With PET-OMat-S (machine-learned potential), we obtain for monoclinic Pt7In3 (space group C2/m) (P = 2.5 GPa) a V/N of 16.7 Å3/atom.

With GGA-PBEsol, we obtain for tetragonal Hf2RePt (space group P4/mmm) a V/N of 17.4 Å3/atom.

With GFN1-xTB (tight binding), we obtain for orthorhombic In2Ga3As5 (space group Imm2) (ε_biax = +1% in the (001) plane) a V/N of 24.8 Å3/atom.

With GFN1-xTB (tight binding), we obtain for monoclinic MoCo2NiSi5 (space group Cm) (+1% uniaxial strain parallel to [001]) a V/N of 14.9 Å3/atom.

Calculations on hexagonal Ti4NiGaN2 (space group P-6m2) (-0.5% uniaxial strain parallel to [1-100]) with PET-OMat-S (machine-learned potential) yield a V/N of 12.5 Å3/atom.

Calculations on AuCu3-type LaPd3 with GGA-PBEsol yield a V/N of 17.9 Å3/atom. Experimentally, it has a volume of 18.89 Å³/atom (diffraction).

Calculations on orthorhombic Ta4Au (space group Fmmm) with EAM (force field) (remark: doubtful: it relaxed to a cell whose proportions differ from the given one's by over 8%) yield a V/N of 18.2 Å3/atom.

With MACE-MPA-0 (machine-learned potential), we obtain for rhombohedral Au2SnSb2 (space group R-3m) (ε_biax = +3% in the (0001) plane) a V/N of 25.2 Å3/atom.

With EAM (force field), we obtain for monoclinic Ag7Cu3 (space group C2/m) (P = 4 GPa) a V/N of 15.0 Å3/atom.

With r2SCAN meta-GGA, we obtain for trigonal Ga2PAs (space group P3m1) a V/N of 21.5 Å3/atom.

Calculations on Mg7Sn (space group Fm-3m) with GGA-PBEsol yield a V/N of 22.5 Å3/atom.

With GGA-PBEsol, we obtain for cubic Li2CdGe (space group Fm-3m) a V/N of 15.9 Å3/atom.

Calculations on cubic Ti3InN (space group Pm-3m) (-2.4% uniaxial strain parallel to [001]) with SevenNet-l3i5+D3(BJ) (machine-learned potential) yield a V/N of 14.2 Å3/atom.

Calculations on tetragonal La2GaTe (space group P4/mmm) with N12 yield a V/N of 31.4 Å3/atom.

Calculations on orthorhombic VFe2Pd6 (space group Fmmm) with GGA-PBEsol (remark: doubtful) yield a V/N of 13.7 Å3/atom.

With r2SCAN meta-GGA, we obtain for hexagonal Zr3Co2Cu3 (space group P-62m) (-2.25% uniaxial strain parallel to [0001]) a V/N of 15.5 Å3/atom.